Simulation summary

At the r²SCAN level, FeCo2B4 [Immm] shows a heat of formation of -0.17 eV atom⁻¹.
At the r²SCAN level, RbScTe2 [R-3m] shows a ΘD (elastic) of 209.9 K.
According to SOGGA, SnTaMoS6 [P3m1] has a DOS within ~0.2 eV of EF of 0.340 states/eV per atom.
According to GW (G0W0 from r²SCAN), SrCaZr2O6 [P4/mmm] has an onset of the high-absorption region (α ≥ 10/μm) of 6.166 eV, a R(589 nm) of 10.64 %, a RI at 589 nm of 1.968, an extinction coefficient at 589 nm of 0.000, a RI at 193 nm of 2.701 and an extinction coefficient at 193 nm of 0.311.
According to r²SCAN, Tl2NbBr6 [C2/m] has a DOS within ~0.2 eV of EF of 1.089 states/eV per atom.
According to GAM, PuSi [Fm-3m] (remark: not the ground state) has a net magnetization of 2.86 μB/atom. In experiments on PuSi (Pnma), the saturation moment per atom is 0.165 μB (saturation magnetisation).
According to GGA-PBEsol, Co8NiAg [P3m1] has a V/N of 11.1 Å³ per atom.
At the GGA-PBEsol level, V3Se [I-42m] (+4.5% [001] uniaxial strain) shows a V/N of 13.5 Å³ per atom.
According to PET-MAD-S 1.6 (machine-learned potential), YSc4N5 [I4/m] has a K0 of 180 GPa.
According to GGA-PBEsol, Sc2MnAgC [P4/mmm] (sheared by +2.25% between the [001] and [110] axes) has a R(589 nm) of 38.40 %, a RI at 589 nm of 2.364, an extinction coefficient at 589 nm of 2.009, a RI at 193 nm of 1.469 and an extinction coefficient at 193 nm of 1.881.
At the PET-OMat-S (machine-learned potential) level, MoMnGe [P-62m] (remark: doubtful: it relaxed to a cell whose proportions differ from the given one's by over 8%) shows a K0 of 97 GPa.
According to DFT-LDA, Ti2CoCu [I4/mmm] (remark: doubtful: it includes the strain energy of another functional's geometry) has a heat of formation of -0.16 eV atom⁻¹.
According to GGA-PBEsol, CoZn8 [P-62m] has a net magnetization of 0.04 μB/atom.
At the PBEsol+DMFT level, 1T''-VTe2 [C2/m] shows a largest screened d-shell local moment in the paramagnetic phase of 0.876 μB, a highest instantaneous on-site magnetic moment of the d electrons of 2.109 μB and a mass enhancement m*/m of 1.638.
At the r²SCAN level, PdNi5B2 [Immm] shows a lattice parameter along the a axis of 2.987 Å, a lattice parameter b of 5.083 Å, a c lattice constant of 10.69 Å, a mass density of 8.624 g/cm^3 and a mean NN distance of 2.074 Å.
At the optPBE-vdW level, NbSn2Se2Te4 [P3m1] shows a V/N of 29.2 Å³ per atom.
At the HISS level, C4H14Br2CoN2O6 [P21/c] shows a net magnetization of 0.10 μB/atom.
At the HSE level, InGa2AlAs4 [I-4] shows a calculated electronic band gap of 1.41 eV.
At the MACE-MPA-0 (machine-learned potential) level, Ba2MgSeO6 [Fm-3m] ((001) in-plane biaxial strain of -2.4%) shows a V/N of 12.9 Å³ per atom.
At the r²SCAN level, TaNbCo3Ni3 [Amm2] shows a net magnetization of 0.26 μB/atom.
According to DFT-LDA, Cr7Si [Pm-3] has a K0 of 285 GPa.
According to DD-r²SCANH, C7H8S [P2_1] has a calculated electronic band gap of 6.62 eV.
At the HSE level, Au7Ni [I4/mmm] shows a heat of formation of 0.07 eV atom⁻¹.
At the MACE-MPA-0 (machine-learned potential) level, Co6NiTa2V2 [P3m1] ((0001) in-plane biaxial strain of -1.5%) shows a V/N of 12.4 Å³ per atom.
At the WC level, La3ZnN [P4/mmm] shows a calculated electronic band gap of 0.00 eV.
According to SevenNet-l3i5 (machine-learned potential), TaMo2Si2C5 [P3m1] has a shear modulus (VRH average) of 42.07 GPa, a VRH-averaged elastic modulus E of 118.1 GPa, a stiffness matrix element C11 of 289.6 GPa, a stiffness matrix element C12 of 120.1 GPa, a stiffness matrix element C13 of 175.0 GPa and a stiffness matrix element C33 of 343.0 GPa.
At the DD-RSH-CAM level, Bi2WO6 [Aea2] shows a calculated electronic band gap of 4.20 eV.
At the MACE-MPA-0 (machine-learned potential) level, Ti3Ru5Al4 [Pmm2] (remark: without LO-TO splitting) shows a top zone-centre optical mode of 378 cm^-1.
At the r²SCAN+D3(BJ) level, Ga5Al3TeSe7 [P3m1] shows an average electron effective mass of 0.52 m₀.
According to GGA-PBEsol, Co2ZnSn4 [R-3m] has a lowest ω_opt(Γ) (< 0 if imaginary) of 72.68 cm^-1.
At the MACE-MPA-0 (machine-learned potential) level, Co2Sn3 [P-4c2] (+2% biaxial strain in the (001) plane, other dimensions held) shows a strain energy of 10.88 meV/atom and an average in-plane stress (σxx + σyy)/2 (tensile > 0) of 4.554 GPa.
At the r²SCAN level, SrAlBr6 [Fm-3m] shows a DOS within ~0.2 eV of EF of 1.144 states/eV per atom.